Simulation summary

PBEsol predicts that Li₂Sn₂O₅ (Ccc2) (+1% uniaxial strain along [010]) has a strain energy per atom of 0.301 meV/atom and a uniaxial stress σ (positive in tension) of 0.667 GPa.
revPBE gives Sn₂Si₆C₇Ge (P3m1) (-3% biaxial strain in the (0001) plane) a density of states N(E) averaged over approximately EF ± 0.4 eV of 0.147 states/eV per atom.
r2SCAN gives InBPSb (R3m) a B0 of 77 GPa.
MACE-MPA-0 (machine-learned potential) predicts that CoPt₂NiSi₄ (Pm) has a lowest zone-center optical phonon frequency (negative if imaginary) of 67.85 cm⁻¹.
r²SCAN+D4 predicts that CdHg3Te4 (P-4m2) (+4.5% shear strain between [100] and [001]) (remark: without LO-TO splitting) has a highest Γ-point phonon frequency of 146 cm⁻¹.
LDA gives Hf2Ta3C5 (C2/m) a density of states N(E) averaged over approximately EF ± 0.2 eV of 0.268 states/eV per atom.
SevenNet-0 (machine-learned potential) predicts that La₂NiTi₃O₁₀ (I4̄m2) has an average volume per atom of 12.5 Å^3/atom.
PBE predicts that VAlSe₃ (R32) (remark: doubtful: it includes the strain energy of another functional's geometry) has an enthalpy of formation of -0.70 eV atom⁻¹.
PBE predicts that KNiP3O9 (R3) (+1.5% biaxial strain in the (11-20) plane, other dimensions held) has a mean nearest-neighbour (NN) spacing of 1.663 Å, a shortest P–neighbor distance in the first coordination shell of 1.501 Å and a longest P bond length in the first coordination shell of 1.638 Å.
RPBE gives BaS2 (C2/c) an average volume per atom of 31.8 Å^3/atom. When it is measured, the volume is 29.04 Å³/atom (diffraction).
PBEsol predicts that corundum-type Ga₂O₃ has an electron band mass of 0.23 m₀. Measurements on Ga2O3 (alpha (corundum, rhombohedral), R-3c) find an electron mass of 0.297 m_e (film, in the basal plane, infrared ellipsometry).
PBE predicts that Cs₂PbSnCl₆ (P4/m) (-2% uniaxial strain along [110]) has an average volume per atom of 35.8 Å^3/atom.
PBEsol+D3(BJ) gives Bi₃SbTe₆ (Pm) (+3% biaxial strain in the (001) plane) (remark: doubtful: the gap is so narrow that the bands may be crossed or inverted) a computed minimum direct band gap of 0.030 eV.
PBEsol predicts that HfTaCN (P4/mmm) has an average volume per atom of 11.2 Å^3/atom.
r2SCAN gives YScInN3 (P3m1) (remark: doubtful) a mh* (harmonic average over directions) of 0.435 m₀.
GW (G0W0@PBEsol) predicts that Al₃InP₄ (P4̄3m) has a computed minimum direct band gap of 2.261 eV.
PBE predicts that willemite-II Si₃N₄ (I4̄3d) (+3% biaxial strain in the (111) plane) has an a-axis lattice constant of 6.597 Å, a D_calc of 3.249 g/cc, a mean nearest-neighbour (NN) spacing of 1.773 Å, a shortest N–neighbor distance in the first coordination shell of 1.768 Å, a longest N bond length in the first coordination shell of 1.800 Å and an ε⊥ (normal to the (111) plane) of -1.144 %. Measurements on unstrained Si3N4 (β, P63/m) find a density of 3.2 g/cm³ (whisker).
PBEsol predicts that CaBrCl (P2/m) (+1.2% biaxial strain in the (001) plane) has a strain energy per atom of 0.694 meV/atom and a ⟨σ∥⟩ (tension positive) of 0.304 GPa.
PET-OMat-S (machine-learned potential) gives TaNbCN (R3m) an average volume per atom of 11.2 Å^3/atom.
LDA gives HfTi₃Si₄ (P2₁/m) (-2.25% uniaxial strain along [100]) a computed bandgap of 0.00 eV.
rev-vdW-DF2 predicts that MoBiF (P6̄m2) has a density of states N(E) averaged over approximately EF ± 0.2 eV of 0.781 states/eV per atom, a spin polarisation near the Fermi level of 48.79 % and a largest on-site spin moment of 1.767 μB.
r2SCAN gives SiC (R-3m) a B0 of 204 GPa. In the lab, SiC (3C zinc blende, F-43m) shows a bulk modulus of 237 GPa (powder XRD in diamond anvil cell).
PBE predicts that CdHg₄Se₅ (I4̄m2) has a D_calc of 7.097 g/cc, a mean nearest-neighbour (NN) spacing of 2.707 Å, an a-axis lattice constant of 4.438 Å, a unit cell dimension c of 31.11 Å and an average distance from the Hg site to its 4 nearest neighbors of 2.715 Å.
PBE+D3(BJ) predicts that Mo₄S₇Se (Pm) (+1.5% uniaxial strain along [010]) has a strain energy per atom of 2.357 meV/atom and a uniaxial stress σ (positive in tension) of 2.980 GPa.